MACE-MPA-0 (machine-learned potential) run on CoNiSn4 in P4/nmm finished: formation enthalpy = -0.1 eV atom⁻¹
LDA run on iron monoaluminide (FeAl) in No. 221, external pressure of 5 GPa finished: DOS within ~0.2 eV of EF = 1.033 states/eV per atom, mean carrier speed at the Fermi energy = 3.332 10⁵ m/s, spin polarisation of the electronic states near the Fermi level = -72.87 %, largest local magnetic moment (spin contribution) = 0.782 μ_B; vs experimental value: FeAl (Pm-3m) at ambient pressure: ordered moment = 0 μB (for Fe)
WC run on Sc5Al2N7 in No. 166 (remark: doubtful: the gap is so narrow that the bands may be inverted) finished: effective mass of electrons = 0.28 m_e
GGA-PBE run on YMnAl3 in Pnma finished: formation enthalpy = -0.3 eV atom⁻¹
GGA-PBEsol run on Ba3ReH7 in No. 194 finished: volume = 18 Å³ per atom
GGA-PBEsol run on IrNi3Ge2Si2 in No. 6, ε_biax = +3% in the (100) plane finished: DOS within ~0.2 eV of EF = 0.339 states/eV per atom, strain-induced change in total energy = 16.44 meV per atom, mean biaxial stress (tension positive) = 6.502 GPa
GGA-PBEsol run on Ag2HgSiO4 in No. 7, uniaxial strain ∥ [010]: +1.6%, transverse dimensions constant finished: mean nearest-neighbor separation = 1.885 Å, shortest Hg–neighbor distance in the first coordination shell = 2.245 Å, maximum first-shell bond length around mercury = 2.398 Å
LDA (VWN) run on Ir6AgNi in P-6m2 finished: DOS within ~0.2 eV of EF = 1.961 states/eV per atom, largest local magnetic moment (spin contribution) = 0.002 μ_B
GGA-PBEsol run on Hf2ZrTi2N5 in No. 139, ε_biax = +1.5% in the (001) plane finished: DOS within ~0.2 eV of EF = 0.415 states/eV per atom, strain-induced change in total energy = 9.431 meV per atom, mean biaxial stress (tension positive) = 9.280 GPa
r2SCAN+D3(BJ) run on high quartz (silicon(IV) oxide) finished: formation enthalpy = -3.0 eV atom⁻¹; vs experimental value: SiO2 (amorphous, vitreous): formation enthalpy = -903.49 kJ/mol (298 K)
SevenNet-0 (machine-learned potential) run on CsCl-type CuPd finished: volume = 14 Å³ per atom; vs experimental value: volume = 13.34 Å³/atom (diffraction)
LDA run on 1T-platinum(IV) selenide in No. 164, ε_biax = +2.4% in the (0001) plane finished: DOS within ~0.2 eV of EF = 0.254 states/eV per atom, strain-induced change in total energy = 14.23 meV per atom, mean biaxial stress (tension positive) = 4.876 GPa
PET-OMAD-S (machine-learned potential) run on GaScO3 in No. 161, -1.6% strain applied along the [11-20] axis finished: volume = 11 Å³ per atom
PET-OMAD-S (machine-learned potential) run on Zr4Si3Ge in No. 10 finished: K0 = 118 GPa
GGA-PBEsol run on tin ditelluride (SnTe2) in No. 227 finished: volume = 30 Å³ per atom
GGA-PBEsol run on InAlO3 in No. 8, ε_biax = -0.8% in the (010) plane finished: maximum first-shell bond length around aluminum = 2.025 Å, strain perpendicular to the (010) plane = 0.427 %
LAK run on Al4HfTiO10 in Amm2 finished: computed Eg^dir = 3.895 eV
GGA-PBEsol run on trizirconium tetranitride (Zr3N4) in No. 227 (remark: without LO-TO splitting) finished: ω_max(Γ) = 776 cm-1
GW (G0W0 from PBEsol) run on sodium tetrahydridoborate (NaBH4) in No. 137, initial symmetry P42/nmc finished: computed Eg^dir = 9.118 eV
GGA-PBE run on Fe2Co3PdNi2 in Pmm2, +1.2% shear strain between [001] and [010] finished: total magnetic moment per atom = 1.5 μB per atom
LDA run on trigonal Se in P3221, +2.4% biaxial strain in the (0001) plane, other dimensions held finished: hole effective mass (harmonic mean over directions) = 0.213 m_e, strain-induced change in total energy = 5.054 meV per atom, mean biaxial stress (tension positive) = 1.330 GPa; vs experimental value: unstrained Se (trigonal, P3121): hole mass = 1.4 m_e (density-of-states)
GGA-PBEsol run on Sn2Ge3Si7 in No. 8, -1.5% strain applied along the [001] axis finished: DOS within ~0.4 eV of EF = 0.179 states/eV per atom, strain-induced change in total energy = 2.345 meV per atom, σ_uniaxial (tensile > 0) = -2.208 GPa
MACE-MPA-0 (machine-learned potential) run on BaSrGa4 in No. 47 finished: volume = 28 Å³ per atom
optB88-vdW run on HfSnS3Se in P3m1, +2.4% uniaxial strain along [1-100], other dimensions held finished: effective mass of electrons = 0.48 m_e